Computed values

formula  symmetry  system  measured  functional  remark  result
Cs2RbGaF6  Fm-3m  neutral Rb-on-Cs antisite, 40-atom cell  -  HSE06  -  theoretical widest gap in the density of states around EF 8.416 eV; theoretical occupied-unoccupied gap 8.416 eV
ordered WSe1.5Te0.5  -  sulfur substituting for selenium (S_Se) (site 1 of 3) in a sheet, 5.56% S substitution  -  HSE03  doubtful: the step to a band edge, which was taken from another method's bands, may not hold here  theoretical widest gap in the density of states around EF 0.279 eV
monoclinic Br2CdI2Pb  No. 12  -  -  rVV10  -  theoretical widest gap in the density of states around EF 2.088 eV; theoretical occupied-unoccupied gap 2.088 eV
rhombohedral ordered Ga0.25Al0.75As  No. 160  tin substituting for aluminum (Sn_Al) (site 4 of 6), site fraction 1/18  undoped Ga0.25Al0.75As (alloy, F-43m): band gap 2.0 eV (300 K, indirect, Schottky barrier photoresponse)  HSE06  -  theoretical widest gap in the density of states around EF 1.456 eV; theoretical occupied-unoccupied gap 0.000 eV; largest local magnetic moment (spin contribution) 0.113 Bohr magnetons
orthorhombic O3SrZn2  No. 71  mercury substituting for zinc (Hg_Zn), site fraction 1/18  -  r2SCAN+D3(BJ)  -  theoretical widest gap in the density of states around EF 1.525 eV; theoretical occupied-unoccupied gap 1.525 eV
orthorhombic barium disilicide  No. 62  -  band gap 1.24 eV (diffuse reflectance)  M06-SX  -  theoretical widest gap in the density of states around EF 1.303 eV; theoretical occupied-unoccupied gap 1.303 eV
trigonal C2SiZr  No. 156  neutral vacant carbon site (Va_C) (4-fold site), 36-atom simulation cell  -  r²SCAN  doubtful  theoretical widest gap in the density of states around EF 0.544 eV
K2TaNbO6  Cm  Zr substituting for Nb, 1 in 4  undoped KTa0.5Nb0.5O3 (alloy): band gap 3.6 eV  HSE06  -  theoretical widest gap in the density of states around EF 3.347 eV; theoretical occupied-unoccupied gap 0.000 eV; largest local magnetic moment (spin contribution) 0.059 Bohr magnetons
rhombohedral Ba3NiO4  No. 167  rubidium substituting for barium (Rb_Ba), site fraction 1/12  -  LDA+U  -  theoretical widest gap in the density of states around EF 1.306 eV; theoretical occupied-unoccupied gap 0.000 eV
Al2B5N7  C2  P substituting for N (site 1 of 4), 14.3% P  -  HSE06  -  theoretical widest gap in the density of states around EF 3.738 eV; theoretical occupied-unoccupied gap 3.738 eV
monoclinic Ga3In3SeTe5  No. 8  neutral gallium antisite on the indium site (Ga_In) (site 1 of 3), 36-atom simulation cell  -  OFR2  -  theoretical widest gap in the density of states around EF 0.884 eV; theoretical occupied-unoccupied gap 0.884 eV
cubic indium arsenide  No. 216  niobium substituting for indium (Nb_In), 12.5% Nb substitution  undoped InAs (F-43m): band gap 0.35 eV (bulk)  HSE06  -  theoretical widest gap in the density of states around EF 0.200 eV; theoretical occupied-unoccupied gap 0.200 eV; net spin magnetic moment per cell 2 Bohr magnetons; largest local magnetic moment (spin contribution) 1.369 Bohr magnetons
monoclinic ordered Ga0.875Al0.125Sb  No. 8  tin substituting for gallium (Sn_Ga) (site 5 of 7), site fraction 1/21  -  r²SCAN  -  theoretical widest gap in the density of states around EF 0.299 eV; theoretical occupied-unoccupied gap 0.000 eV
scandium aluminate perovskite  No. 62  lutetium substituting for scandium (Lu_Sc), site fraction 1/8  -  DD-r2SCANH  -  theoretical widest gap in the density of states around EF 7.620 eV; theoretical occupied-unoccupied gap 7.620 eV
rhombohedral Br6KPb2Tl  No. 146  chlorine substituting for bromine (Cl_Br) (site 1 of 2), site fraction 1/18  -  HSE12s  -  theoretical widest gap in the density of states around EF 3.148 eV; theoretical occupied-unoccupied gap 3.148 eV
trigonal MnO6PbTe  No. 149  neutral vacant oxygen site (Va_O), 27-atom simulation cell  -  r2SCAN+rVV10  not the ground state  theoretical widest gap in the density of states around EF 0.993 eV; theoretical occupied-unoccupied gap 0.993 eV
ilmenite cadmium metastannate  -  hafnium substituting for cadmium (Hf_Cd), site fraction 1/8  undoped CdSnO3 (ilmenite, R-3): band gap 3.07 eV  HSE06  -  theoretical widest gap in the density of states around EF 2.333 eV; theoretical occupied-unoccupied gap 0.000 eV
Rb2KAg3Sb2  R-3m  neutral K-on-Ag antisite, 32-atom cell  -  HSE06  -  theoretical widest gap in the density of states around EF 0.897 eV; theoretical occupied-unoccupied gap 0.897 eV
Cd2HgSe2Te  Cm  neutral Te vacancy, 36-atom cell  -  sX-LDA  -  theoretical widest gap in the density of states around EF 1.057 eV; theoretical occupied-unoccupied gap 1.057 eV
WAlO4  C2/m  -  -  HSE06  -  theoretical widest gap in the density of states around EF 2.348 eV; theoretical occupied-unoccupied gap 2.348 eV
rhombohedral ordered Cd0.75Hg0.25S0.5Te0.5  No. 160  phosphorus substituting for tellurium (P_Te) (next to 1 Cd and 3 Hg), site fraction 1/8  -  HSE06  -  theoretical widest gap in the density of states around EF 0.575 eV; theoretical occupied-unoccupied gap 0.000 eV
monoclinic Ge2Si3Sn  No. 8  bismuth substituting for tin (Bi_Sn) (next to 4 Ge), site fraction 1/6  -  HSE06  -  theoretical widest gap in the density of states around EF 0.415 eV; theoretical occupied-unoccupied gap 0.000 eV
wurtzite gallium phosphide  -  niobium substituting for gallium (Nb_Ga), site fraction 1/18  GaP (P63mc): band gap 2.19 eV (nanostructure, film, 10 K, photoluminescence excitation)  GW (G0W0 from r2SCAN)  -  theoretical widest gap in the density of states around EF 0.838 eV; theoretical occupied-unoccupied gap 0.838 eV
trigonal MoTe4V  No. 164  -  -  HSE06  -  theoretical widest gap in the density of states around EF 0.452 eV; theoretical occupied-unoccupied gap 0.452 eV; largest local magnetic moment (spin contribution) 1.492 Bohr magnetons